DFT results

PbCd2Se2Te (space group P3m1)
functional: MACE-MPA-0 (machine-learned potential)
formation energy per atom: -0.44 eV/atom

NaRhSe₂ (space group R3̄m, no. 166)
functional: PBEsol
bulk modulus B_0: 58 GPa

InAlTe2 (space group R-3m)
functional: r²SCAN
V/N: 28.8 Å³ per atom

BaYCu₂Pb₂ (space group P3̄m1, no. 164)
functional: PET-MAD-S 1.6 (machine-learned potential)
V/N: 26.3 Å³ per atom

GeBi4STe6 (space group P-3m1)
functional: v2-sregTM
m_h* (harmonic average over directions): 0.218 mₑ

PbAg₂GeO₄ (space group I222, no. 23)
functional: mBJ
calculated direct band gap: 1.864 eV

LiIBr₂ (space group P6₃/mmc, no. 194)
functional: WC
m_e*: 0.34 mₑ

WTa₄C₅ (space group R3m, no. 160)
functional: PET-OMAD-S (machine-learned potential)
remark: doubtful: it relaxed to a cell whose proportions differ from the given one's by over 8%
lowest optical phonon frequency at Γ (imaginary shown as negative): 53.08 cm⁻¹

HfNi4Zn2Ge (space group P4/mmm)
functional: vdW-DF2
calculated bandgap energy: 0.00 eV

tricalcium tellurate (space group R3̄, no. 148)
functional: LAK
m_h* (harmonic average over directions): 2.401 mₑ

tungsten(VI) sulfide (space group Pbcn, no. 60), at p = 0.5 GPa
functional: rev-vdW-DF2
cell parameter a: 8.255 angstrom
length of lattice vector b: 11.12 angstrom
unit-cell parameter c: 8.257 angstrom
ρ_calc: 4.907 g cm⁻³
average nearest-neighbor distance: 2.215 angstrom
distance from sulfur to the closest atom in its first coordination shell: 2.123 angstrom

Ti2Mn2Co2AlGe (space group P-4m2), on the lattice of Ti2Mn2Ir2AlGe
functional: PBEsol
average nearest-neighbor distance: 2.569 angstrom
average distance from the Co site to its 8 nearest neighbors: 2.575 angstrom

RaAg₂SiSe₄ (space group I222, no. 23)
functional: PET-MAD-S 1.6 (machine-learned potential)
remark: doubtful: it relaxed to a cell whose proportions differ from the given one's by over 8%; without LO-TO splitting
top zone-centre optical mode: 389 cm⁻¹

InGa6P7 (space group I-4m2)
functional: HSE06
calculated bandgap energy: 2.24 eV

ordered Mg₀.₂₅Hg₀.₇₅Te (space group P4̄3m, no. 215)
functional: r2SCAN0
calculated direct band gap: 1.518 eV

AlInSi₂Te₆ (space group P312, no. 149)
functional: MACE-MPA-0+D3(BJ) (machine-learned potential)
single-crystal elastic constant C44: 9.01 GPa
Poisson's ratio ν_H in the Hill approximation: 0.295

Na₂AuGaF₆ (space group C2/m, no. 12)
functional: HSE06
cell parameter a: 7.070 angstrom
length of lattice vector b: 8.798 angstrom
unit-cell parameter c: 5.544 angstrom
ρ_calc: 4.771 g cm⁻³
average nearest-neighbor distance: 1.989 angstrom
angle β between the conventional lattice vectors a and c: 120.5 °

In₂MnZnF₆ (space group Fm3̄m, no. 225)
functional: r²SCAN
lowest optical phonon frequency at Γ (imaginary shown as negative): -39.46 cm⁻¹

Ba₃CaHf₂O₈ (space group P3̄m1, no. 164), constrained to the Ba₃CaGe₂O₈ lattice
functional: r2SCAN0
calculated direct band gap: 6.561 eV

α-tin(II) oxide (space group P4/nmm, no. 129), uniaxial strain ε = +1.2% along [110]
functional: HSE06+D3(BJ)
remark: doubtful: the gap is so narrow that the bands may be crossed or inverted
calculated bandgap energy: 0.13 eV
expt.: unstrained SnO (P4/nmm): band gap 0.7 eV

RhIn₃ (space group P4₂/mnm, no. 136), at p = 4 GPa
functional: PBEsol
density of states N(E) averaged over approximately E_F ± 0.4 eV: 0.275 states/eV per atom

SrZrPI (space group R3m, no. 160)
functional: sX-LDA
remark: doubtful: the average over energy may be far from the value at the Fermi level itself, and can even change the other way
density of states N(E) averaged over approximately E_F ± 0.2 eV: 0.340 states/eV per atom

Al8SiCN4S2 (space group Amm2), -4.5% uniaxial strain along [100]
functional: LDA
calculated bandgap energy: 0.00 eV

ZnSnBi₂ (space group Fm3̄m, no. 225)
functional: MACE-MPA-0 (machine-learned potential)
single-crystal elastic constant C11: 46.63 GPa
single-crystal elastic constant C12: 53.94 GPa
single-crystal elastic constant C44: -1.57 GPa

Rb₂SrCdAs₂ (space group P4̄m2, no. 115)
functional: PET-OMAD-S (machine-learned potential)
G_H: 12.02 GPa
Hill Young's modulus E_H: 30.74 GPa
single-crystal elastic constant C11: 42.03 GPa
single-crystal elastic constant C12: 16.28 GPa
single-crystal elastic constant C13: 14.37 GPa
single-crystal elastic constant C33: 35.41 GPa

C₇H₇Cl₂CuN₇ (space group P1̄, no. 2), at p = 1.5 GPa
functional: rVV10
remark: doubtful: the cell isn't fully relaxed
V/N: 10.9 Å³ per atom
expt.: C7H7Cl2CuN7 (P-1) at ambient pressure: volume 12.40 Å³/atom (173 K, diffraction)

YFeB (space group P4/nmm)
functional: MACE-MPA-0 (machine-learned potential)
V/N: 16.1 Å³ per atom

Ca₃Ni₈In (space group R3m, no. 160), at p = 10 GPa
functional: PET-OMat-S (machine-learned potential)
V/N: 13.8 Å³ per atom

ScKSnS₄ (space group Imma, no. 74)
functional: r2SCAN+D3(BJ)-ATM
remark: doubtful
m_h* (harmonic average over directions): 1.480 mₑ

Co₇RuNi₂ (space group P3m1, no. 156)
functional: r²SCAN
density of states N(E) averaged over approximately E_F ± 0.2 eV: 0.843 states/eV per atom
electron spin polarization in an energy window around E_F: -51.35 %
maximum local spin moment: 1.964 μ_B

Cs₂TlAlCl₆ (space group Fm3̄m, no. 225), (111)-plane biaxial strain: -0.75%
functional: TASK
m_h* (harmonic average over directions): 1.499 mₑ

Ir₇Ni₅ (space group Pmm2, no. 25)
functional: HSE12s
calculated bandgap energy: 0.00 eV